Computed values

CeIr3 (R-3m), uniaxial strain ∥ [11-20]: +0.8% by DFT-r2SCAN → N(E) within ~0.4 eV of EF 1.395 states/eV per atom, elastic strain energy 0.630 meV per atom, uniaxial stress (+ tensile, − compressive) 0.962 GPa
C26H18Se2 (P-1), at 0.5 GPa by DFT (LDA) → volume 9.4 Å3/atom; vs experimental value: C26H18Se2 (P-1) at ambient pressure: volume = 11.06 Å³/atom (292 K, diffraction)
famatinite-type Cu3AsSe4, +5.4% [100]/[001] shear strain by DFT-PBEsol → N(E) within ~0.2 eV of EF 0.355 states/eV per atom, elastic strain energy 6.342 meV per atom, stress in shear 1.726 GPa
Sc3Ru2Pt (P4/mmm) by DFT-PBEsol → N(E) within ~0.2 eV of EF 0.429 states/eV per atom
FeInF6 (R-3m) by HISS (remark: not the ground state; doubtful) → calculated band-gap energy 3.79 eV
Ta12Os3Ir (I4/mmm) by DFT-r2SCAN → N(E) within ~0.4 eV of EF 0.507 states/eV per atom
NbNi5 (F-43m), at a pressure of 3 GPa by TM → N(E) within ~0.2 eV of EF 0.728 states/eV per atom
Cd2SnSe3S (Cm) by PBEsol+D3(BJ) (remark: doubtful) → hole effective mass (harmonic mean over directions) 0.435 m0
W2V2S5Te3 (P3m1) by rev-vdW-DF2 → magnetic moment 0.12 μB per atom
LaAgIn5 (P4/mmm) by optB88-vdW → volume 27.0 Å3/atom
ordered TiGa0.75Al0.25 (Pmm2), at the lattice parameters of Zr4Ga3Al by DFT-r2SCAN → bulk modulus B 49 GPa
LuInO3 (Cmc21) by r2SCAN+D3(BJ) → volumetric mass density 8.419 g cm⁻³, mean NN distance 2.104 Å, cell length a 3.439 Å, b lattice parameter 13.46 Å, c 5.756 Å, mean first-shell distance at the O site 2.192 Å; vs experimental value: LuInO3 (P63cm): density = 8.3 g/cm³